Simulation summary

## delafossite copper(I) gallium oxide, +2.25% shear deformation between [1-100] and [0001]
DFT-PBEsol results
effective mass of electrons: 0.47 m_0

## monoclinic VNi2Te6 in C2/m, monoclinic, pressurized to 3 GPa
HSE12s results
highest spin moment of any atom: 1.990 μ_B

## tetragonal Ca2Ir4ZnSi3 in P-4m2, tetragonal
DFT (r2SCAN) results
average volume per atom: 16.9 Å³/atom

## monoclinic C6Cl4S4 in P2_1/c, monoclinic
HSE06+D3(BJ) results
calculated smallest valence-to-conduction band gap at the same k-point: 2.029 eV
direction-averaged hole mass mh (harmonic mean): 2.652 m_0

## cubic Mn7Ru in Im-3m, cubic
hybrid DFT (HSE06) results
remark: doubtful
average volume per atom: 16.5 Å³/atom

## rock-salt scandium monophosphide
DFT (r2SCAN) results
average volume per atom: 18.9 Å³/atom
experimental value: volume = 18.74 Å³/atom (diffraction)

## cubic Cr7Ni in Im-3m, cubic
PBEsol+DMFT results
largest lasting magnetic moment of any d shell in the paramagnetic regime: 0.319 μ_B
largest instantaneous d-shell magnetic moment: 2.006 μ_B
quasiparticle mass renormalisation: 1.327

## CaCrF6 in R-3m
LDA+SOC results
electronic DOS in a window of about ±0.2 eV centered on the Fermi energy: 0.833 states/eV per atom
highest spin moment of any atom: 1.875 μ_B
largest single-atom μ_orb (magnitude): 0.144 μ_B